Computed values

crystal; space group; case; functional; mean atomic volume [A^3/atom]; observed
NiWB2; #6; -; DFT-PBEsol; 9; -
ZnSe; P63/mmc; -; DFT-PBEsol; 18; ZnSe (F-43m): volume = 22.55 Å³/atom (diffraction)
CsNa2RhCl6; R-3; at 4 GPa; DFT-r2SCAN; 25; -
B2NP; #115; +1.5% biaxial strain in the (110) plane; DFT-PBEsol; 9; -